ThCuPO (P4/nmm): calculated and measured properties

Lattice constant c: calculated: r2SCAN meta-GGA 8.305 Å | measured: 8.283 Å
Lattice constant a: calculated: r2SCAN meta-GGA 3.893 Å | measured: 3.894 Å